Computed values

compound & symmetry & case & theory & remark & result & experiment \\
\hline
HgTlN3O6 & R3, rhombohedral & - & GGA-PBEsol & - & electron effective mass m* 0.45 m_0 & - \\
Ni3Mn3Ga2 & Pmmm, orthorhombic & lattice fixed to that of Ni3Zn3Ga2 & GGA-PBEsol & - & bulk modulus 136 GPa & - \\
Mg4TeSeS10 & P-1 & at 1 GPa & HSE & - & calculated VBM–CBM gap 0.00 eV & - \\
RuCoAg2Al6 & P3m1, trigonal & -3.6% biaxial strain parallel to (10-10) & HSEsol+SOC & - & calculated VBM–CBM gap 0.00 eV & - \\
Rh7Li & Fm-3m, cubic & - & GGA-PBEsol & - & ΔEf -0.04 eV/atom & - \\
CrMnAs2 & Pmn2_1, orthorhombic & +0.5% biaxial strain parallel to (100) & HSE & doubtful: it relaxed to a cell whose proportions differ from the given one's by over 8% & volume 17.8 Å3/atom & - \\
Cd3PdGa3Sn2 & P-62m, hexagonal & - & PET-MAD-S 1.6 (machine-learned potential) & - & min. optical phonon freq. at Γ (imag. as negative) 47.37 cm-1 & - \\
SiC2N4 & Pn-3m & - & WC & - & volume 21.8 Å3/atom & - \\
alpha-CTa2 & P-3m1 & at 2.5 GPa & r²SCAN & - & volume 13.7 Å3/atom & CTa2 (P-3m1) at ambient pressure: volume 13.77 Å³/atom (293 K, diffraction) \\
Cd4PbTe5 & R-3m, rhombohedral & at 4.5 GPa & HSE & - & calculated VBM–CBM gap 0.00 eV & - \\
HfFeAs & P-62m, hexagonal & - & GGA-PBEsol & not the ground state & volume 14.6 Å3/atom & - \\
WSSe & R3m, rhombohedral & - & optB88-vdW & - & volume 19.8 Å3/atom & - \\
C12Cl8N4S2 & C2/m, monoclinic & at 3 GPa & HSE06+D3 & - & lattice parameter along the a axis 9.665 Å; lattice constant b 6.268 Å; c-axis lattice parameter 12.80 Å; ρ_calc 2.347 g cm⁻³; mean distance to the closest neighbouring atom 1.481 Å; smallest first-neighbour distance of nitrogen 1.297 Å & - \\
double perovskite Sr2AlTaO6 & - & +1% [110] uniaxial strain & r²SCAN & - & E_onset (α = 10 μm⁻¹) 4.853 eV; optical reflectance for 589 nm light 12.64 %; 589 nm refractive index 2.103; absorption index k at 589 nm 0.000; 193 nm refractive index 1.638; absorption index k at 193 nm 0.816 & - \\
CoFe5 & Amm2, orthorhombic & +1.6% [100] uniaxial strain & MEAM (force field) & - & energy relative to the unstrained structure 2.175 meV atom⁻¹; σ (uniaxial, tension positive) 3.683 GPa & - \\
NdRh2Cd & Pmma, orthorhombic & - & r²SCAN & without LO-TO splitting & ω_max(Γ) 222 cm-1 & - \\
Ba2ZrPbO6 & C2/m, monoclinic & - & SevenNet-0 (machine-learned potential) & - & Voigt–Reuss–Hill shear modulus 53.30 GPa; Hill Young's modulus EH 139.8 GPa; highest Γ-point phonon frequency of the simulation cell 687.5 cm-1; polycrystalline Poisson's ratio ν (Hill average) 0.312; polycrystalline longitudinal elastic wave velocity vl 5.272 km/s; speed of sound (shear waves, polycrystal) 2.758 km/s & - \\
Hg4SrAs2 & R-3m, rhombohedral & - & PET-MAD-S 1.6 (machine-learned potential) & - & elastic modulus C11 48.27 GPa; elastic modulus C12 55.61 GPa; elastic modulus C13 30.92 GPa; elastic modulus C33 59.45 GPa; elastic modulus C44 6.26 GPa & - \\
CaZnSiGeN4 & I-4, tetragonal & -1% biaxial strain parallel to (001) & GGA-PBEsol & - & calculated minimum direct energy gap 2.589 eV & - \\
Sn3Ge2Si7 & Cm, monoclinic & +1.2% [001] uniaxial strain & GGA-PBEsol & - & volume 23.7 Å3/atom & - \\
HfNbVTe6 & P3m1, trigonal & - & rev-vdW-DF2 & - & ΔEf -0.50 eV/atom & - \\
Ti7AlN2 & Fm-3m & - & r²SCAN & - & lattice parameter along the a axis 8.275 Å; ρ_calc 4.572 g cm⁻³; mean distance to the closest neighbouring atom 2.240 Å & - \\
CaHfN2 & P4/nmm, tetragonal & - & PET-OMat-S (machine-learned potential) & - & Voigt–Reuss–Hill shear modulus 29.89 GPa; Hill Young's modulus EH 82.56 GPa; elastic modulus C11 133.3 GPa; elastic modulus C12 122.7 GPa; elastic modulus C13 85.67 GPa; elastic modulus C33 185.7 GPa & - \\
B1 BeO & - & - & N12 & - & polycrystalline Poisson's ratio ν (Hill average) 0.202 & BeO (P63mc): Poisson's ratio 0.26 (ceramic, 99.5% BeO) \\
Ca2Y3ScO8 & Cm, monoclinic & - & r²SCAN & - & ρ_calc 4.544 g cm⁻³; mean distance to the closest neighbouring atom 2.205 Å; lattice parameter along the a axis 10.82 Å; lattice constant b 3.258 Å; c-axis lattice parameter 10.78 Å; lattice parameter β (conventional cell) 90.75 degrees & - \\
Ba2MnB2O6 & C2/m, monoclinic & spins antiparallel between neighbouring (001) planes & DD-RSH-CAM & - & magnetic moment 0.00 μ_B/atom & - \\
MnPd3Ni12 & P4/mmm, tetragonal & - & HSE & - & magnetic moment 0.98 μ_B/atom & - \\
CaSc2Pt3 & P4/mmm, tetragonal & - & N12 & - & near-Fermi-level density of states (DOS, window half-width ≈ 0.2 eV) 0.554 states/eV per atom & - \\
Cd6ZnTe7 & R3m, rhombohedral & - & GGA-PBEsol & - & ΔEf -0.36 eV/atom & - \\
KAuTeSe2 & C2/c & - & PET-OMat-S+D3(BJ) (machine-learned potential) & - & volume 28.6 Å3/atom & - \\
InGaP2 & R3m & R3m order with 25% unlike pairs & r²SCAN & - & volume 22.9 Å3/atom & - \\
Pu2Pt2Ge & P4/mbm, tetragonal & - & PET-OMat-S (machine-learned potential) & not the ground state & elastic modulus C44 31.87 GPa; polycrystalline Poisson's ratio ν (Hill average) 0.376; polycrystalline longitudinal elastic wave velocity vl 3.069 km/s; speed of sound (shear waves, polycrystal) 1.366 km/s; Debye temperature ΘD from the average sound velocity 165.2 K & - \\